Calculated properties

Experiment gives AuAl2 (Fm-3m) a volume of 18.00 Å³/atom (diffraction). With rMS-RPBEl, we obtain for fluorite-type purple plague a cell volume per atom of 18.3 Å^3/atom.

Calculations on ordered MoAs0.5P0.5 (space group Pmm2, #25) with OFR2 yield a cell volume per atom of 15.2 Å^3/atom.

Calculations on Pt3ReY2Si4 (space group P-4m2, #115) with DFT (PBEsol) yield a cell volume per atom of 16.8 Å^3/atom.

With r2SCAN meta-GGA, we obtain for RuNbSi (space group P-62m, #189) a cell volume per atom of 14.7 Å^3/atom.

With DFT (PBEsol), we obtain for PtTbP (space group F-43m, #216) a cell volume per atom of 20.2 Å^3/atom.

With DFT (PBEsol), we obtain for SnTiSr2O6 (space group Pmm2, #25) a cell volume per atom of 12.6 Å^3/atom.

With MACE-MPA-0+D3(BJ) (machine-learned potential), we obtain for Hf3ZrO8 (space group R-3m) (at 5 GPa) a cell volume per atom of 10.7 Å^3/atom.

With DFT (PBEsol), we obtain for Ni3PtFe3Mn (space group Imm2, #44) a cell volume per atom of 11.5 Å^3/atom.

With rev-vdW-DF2, we obtain for SnTeSe4 (space group C2/m, #12) a cell volume per atom of 26.7 Å^3/atom.

Experimentally, C2HgN2 (I-42d) at ambient pressure has a volume of 20.90 Å³/atom (diffraction). Calculations on C2HgN2 (space group I-42d, #122) (under an applied pressure of 4 GPa) with PET-OMat-S+D3(BJ) (machine-learned potential) yield a cell volume per atom of 16.8 Å^3/atom.

Calculations on Rb3TaSeTe3 (space group R3m) with PET-OMat-S (machine-learned potential) yield a cell volume per atom of 43.9 Å^3/atom.

Calculations on Si2H2Cl4 (space group P21/c) (at 6 GPa) with rVV10 yield a cell volume per atom of 17.3 Å^3/atom.

Calculations on In3Ir4Fe (space group P4/mmm, #123) with HSE06 hybrid DFT yield a cell volume per atom of 15.9 Å^3/atom.

With DFT (PBEsol), we obtain for MoTiGe (space group Pnma, #62) a cell volume per atom of 15.5 Å^3/atom.

Calculations on Cu4Ni3Co (space group Cmm2, #35) with r²SCAN+rVV10 yield a cell volume per atom of 10.9 Å^3/atom.

Measurements on YNbO4 (C2/c) find a volume of 12.36 Å³/atom (diffraction). With DFT (PBEsol), we obtain for YNbO4 (yttrium niobate) (space group I41/amd, #141) a cell volume per atom of 14.4 Å^3/atom.

With DFT (PBEsol), we obtain for PdPtSi2 (space group P21/m, #11) (ε_biax = -3% in the (100) plane) a cell volume per atom of 14.3 Å^3/atom.

Calculations on Li3NbS2Se2 (space group Cmm2) (+0.8% biaxial strain in the (100) plane) with SOGGA yield a cell volume per atom of 28.3 Å^3/atom.

With MACE-MPA-0 (machine-learned potential), we obtain for Ga2In2BAs5 (space group R3m, #160) (ε_biax = -1.5% in the (0001) plane) a cell volume per atom of 23.7 Å^3/atom.

Calculations on C2H6Te2 (space group P212121) with r²SCAN+D3(BJ) yield a cell volume per atom of 14.3 Å^3/atom.

With r2SCAN meta-GGA, we obtain for ordered InP0.375Sb0.625 (space group Cm, #8) (ordered, space group Cm, 54% unlike pairs) a cell volume per atom of 31.4 Å^3/atom.

With PET-OMat-S (machine-learned potential), we obtain for Pd7Mn (space group Cmmm, #65) a cell volume per atom of 15.2 Å^3/atom.

With DFT-LDA, we obtain for CuAg3Se2 (space group R32, #155) (ε_biax = -0.5% in the (11-20) plane) a cell volume per atom of 19.5 Å^3/atom.

With GAM, we obtain for PtW8 (space group I4/mmm, #139) (under an applied pressure of 12 GPa) a cell volume per atom of 15.4 Å^3/atom.